Calculations on orthorhombic Ni₃CoSi₈ (Cmmm, no. 65) (under uniaxial strain of -1% in the [001] direction) with PBE yield a mean atomic volume of 13 Å3/atom.

Calculations on cubic RhRu (Pm3̄m, no. 221) with PBEsol yield a N(E) within ~0.2 eV of E_F of 2.063 states/eV per atom, an average Fermi velocity of 2.962 10⁵ m/s, a spin polarization near the Fermi level of -10.82 %, a largest local magnetic moment (spin contribution) of 0.288 μB and an energy relative to the CuPt-type phase of 505.9 meV per atom.

With PBEsol, we obtain for cubic silver tantalate (AgTaO₃) (Pm3̄m, no. 221) (biaxial ε_∥ = -1%, (001) plane) a mean atomic volume of 12 Å3/atom. Measurements on unstrained AgTaO3 (R3c) find a volume of 12.10 Å³/atom (diffraction).

Calculations on Hf3TiO8 (Pmm2) with PET-MAD-S 1.6 (machine-learned potential) yield a mean atomic volume of 11 Å3/atom.

With PET-OMat-S (machine-learned potential), we obtain for tetragonal ordered Ba₀.₅Ca₀.₅WO₄ (I4̄, no. 82) (external pressure of 5 GPa) a mean atomic volume of 15 Å3/atom.

Calculations on trigonal Cd₂MgSe₂Te (P3m1, no. 156) with PBEsol yield a mean atomic volume of 30 Å3/atom.

With PBEsol, we obtain for rhombohedral Si₂CGe (R3m, no. 160) (+1.6% (0001) biaxial strain, out-of-plane dimension fixed) a N(E) within ~0.2 eV of E_F of 0.205 states/eV per atom.

With SevenNet-l3i5 (machine-learned potential), we obtain for Mg3CdZn4O8 (Pm) (+2% uniaxial strain along [001], other dimensions held) an E_strain of 3.204 meV per atom and a uniaxial stress (+ tensile, − compressive) of 3.956 GPa.

With SevenNet-l3i5 (machine-learned potential), we obtain for rhombohedral PbK₄P₂ (R3̄m, no. 166) a single-crystal elastic constant C44 of 6.45 GPa, a Hill-averaged Poisson ratio of 0.280, a polycrystalline longitudinal elastic wave velocity v_l of 2.900 km/s, an aggregate shear-wave velocity V_S of 1.603 km/s and a θ_D^el of 156.1 K.

Calculations on tetragonal ordered Ca₀.₅Sr₀.₅O₂ (I422, no. 97) (under uniaxial strain of +3% in the [001] direction) with vdW-DF2 yield a lowest optical-branch frequency at the BZ center (negative for an imaginary mode) of 157.5 cm-1.

Calculations on TiSiO4 (Cmmm) (on the lattice of SnSiO4) with PBE yield a lowest optical-branch frequency at the BZ center (negative for an imaginary mode) of -160.3 cm-1.

Calculations on orthorhombic InAsF₄ (Cmmm, no. 65) (with the lattice vectors of AgAsF₄) with PBE yield a N(E) within ~0.2 eV of E_F of 0.116 states/eV per atom.

Calculations on WZ indium arsenide (biaxial ε_∥ = +0.5%, (112̄0) plane) with PBEsol yield an E_strain of 0.403 meV per atom and a ⟨σ_∥⟩ (tension positive) of 0.495 GPa.

Calculations on CoPtSi4 (I41/amd) with MACE-MPA-0 (machine-learned potential) yield a formation enthalpy of -0.5 eV atom⁻¹.

Calculations on B2 ZnAu (external pressure of 8 GPa) with PET-OMat-S (machine-learned potential) (remark: without LO-TO splitting) yield a highest phonon wavenumber at q = 0 (without LO–TO splitting) of 157 cm-1.

With PBEsol, we obtain for NiAs-type chromium antimonide a N(E) within ~0.2 eV of E_F of 0.569 states/eV per atom, an average Fermi velocity of 4.635 10⁵ m/s, a spin polarization near the Fermi level of 25.73 % and a largest local magnetic moment (spin contribution) of 2.649 μB. Experimentally, it has an ordered moment of 2.7 μB (hexagonal, for Cr, neutron diffraction).

Calculations on rhombohedral TaLi₂SbO₆ (R3, no. 146) (external pressure of 12 GPa) with MACE-MPA-0 (machine-learned potential) yield a mean atomic volume of 10 Å3/atom.

Calculations on cubic AlMoWTi (F4̄3m, no. 216) with PBE yield a mean atomic volume of 16 Å3/atom.

Calculations on cubic NiAs₃ (Im3̄, no. 204) (with the lattice vectors of NiP₃) with PBE yield a N(E) within ~0.4 eV of E_F of 0.436 states/eV per atom.

With PET-OMat-S (machine-learned potential), we obtain for cubic NiIrSi (F4̄3m, no. 216) (remark: without LO-TO splitting) a highest phonon wavenumber at q = 0 (without LO–TO splitting) of 253 cm-1.

With PBE, we obtain for hexagonal ordered InGa₀.₅Al₀.₅O₃ (P6̄m2, no. 187) (biaxial ε_∥ = -0.75%, (0001) plane) an ε_⊥ (normal to the (0001) plane) of 0.670 %.

With PBEsol, we obtain for rhombohedral sodium niobate (NaNbO₃) (R3c, no. 161) a crystallographic density D_x of 4.575 g/cc, an a of 5.481 angstrom and a c-axis lattice parameter of 13.72 angstrom. Experimentally, NaNbO3 (R3c) has a = 5.481, c = 13.685 Å (12 K, neutron powder diffraction). Experimentally, NaNbO3 (natroniobite) has a density of 4.4 g/cm³ (natural mineral).

With GW (G0W0 from PBE), we obtain for cubic lead selenide (PbSe) (F4̄3m, no. 216) a computed VBM–CBM gap of 1.1 eV. In experiments on PbSe (cubic, Fm-3m), the band gap is 0.28 eV.

With PBE, we obtain for Pt2Si3 (P63/mmc) (+0.8% biaxial strain in the (0001) plane) (remark: without LO-TO splitting) a highest phonon wavenumber at q = 0 (without LO–TO splitting) of 323 cm-1.

Calculations on zinc-blende magnesium selenide with PBEsol yield a bulk modulus B_0 of 48 GPa. As measured, MgSe (Fm-3m) has a bulk modulus of 62.8 GPa (powder, energy-dispersive X-ray diffraction under pressure).

With PBE+D3(BJ), we obtain for rhombohedral Bi₂ScSbTe₆ (R3m, no. 160) (biaxial ε_∥ = +1.2%, (0001) plane) a c-axis lattice parameter of 59.90 angstrom, a crystallographic density D_x of 6.949 g/cc, an average nearest-neighbor distance ⟨d_NN⟩ of 3.020 angstrom, a shortest Sb nearest-neighbour distance of 2.995 angstrom, a longest Sb–neighbour distance in the first coordination sphere of 3.188 angstrom and an ε_⊥ (normal to the (0001) plane) of -1.162 %.

Calculations on rhombohedral NiIr₂FeTi₄ (R3̄m, no. 166) with RPBE yield a N(E) within ~0.2 eV of E_F of 0.792 states/eV per atom, a spin polarization near the Fermi level of 21.21 % and a largest local magnetic moment (spin contribution) of 1.265 μB.

Calculations on orthorhombic TlHgTe (Pnma, no. 62) with PET-MAD-S 1.6 (machine-learned potential) (remark: doubtful: it relaxed to a cell whose proportions differ from the given one's by over 8%) yield a mean atomic volume of 31 Å3/atom.

Calculations on monoclinic Nb₂TaN₃ (C2/m, no. 12) with r2SCAN yield a mean atomic volume of 11 Å3/atom.

Calculations on orthorhombic ordered AlP₀.₈As₀.₂ (Imm2, no. 44) with PBE+D3(BJ) yield a mean atomic volume of 21 Å3/atom.

With PBEsol, we obtain for α-alumina (R3̄c, no. 167) a crystallographic density D_x of 3.945 g/cc, an average nearest-neighbor distance ⟨d_NN⟩ of 1.863 angstrom, an a of 4.778 angstrom, a c-axis lattice parameter of 13.02 angstrom and a mean Al-site bond distance (CN = 6) of 1.919 angstrom. Experimentally, it has a density of 3.96 g/cm³ (α (corundum), ceramic, 99.9% pure) and a = 4.75, c = 12.96 Å (corundum).

With TPSS, we obtain for tetragonal aluminum thiophosphate (AlPS₄) (I4̄, no. 82) a CBM effective mass of 0.89 m_0.